When MgHg2Te3 (I-4m2) is calculated with r2SCAN, the calculated band gap is 0.49 eV. When Au3Cu2Sn (R32, no. 155) is calculated with PET-OMat-S (machine-learned potential), the frequency of the lowest Γ-point optical mode (negative values denote imaginary frequencies) is 23.58 cm⁻¹. We ran r2SCAN on LiGaSn2O6 (R3, no. 146) and found that its volume per atom is 10.9 A^3/atom. We ran LDA on ReMoS3Te (P3m1, no. 156) (pressurized to 3 GPa) and found that its volume per atom is 17.3 A^3/atom. We ran rSCAN on chalcopyrite-type ZnSnP2 (uniaxial strain ∥ [001]: +0.8%) and found that its calculated direct gap E_g,dir is 1.205 eV. Experiment gives unstrained ZnSnP2 (I-42d) a band gap of 1.69 eV (295 K, band-to-band photoluminescence). When Cs2SnCl2I2 (I4/mmm) is calculated with r2SCAN, the electron effective mass m* is 0.28 m_0. We ran r2SCAN on Nb4Rh4Sn3Sb (P-43m, no. 215) (remark: doubtful: two programs disagree under PBEsol) and found that its electronic DOS in a window of about ±0.4 eV centered on the Fermi energy is 0.881 states/eV per atom. We ran HSE06 on BaAs (C2/m, no. 12) (remark: doubtful: it includes the strain energy of another functional's geometry) and found that its E_f is -1.18 eV per atom.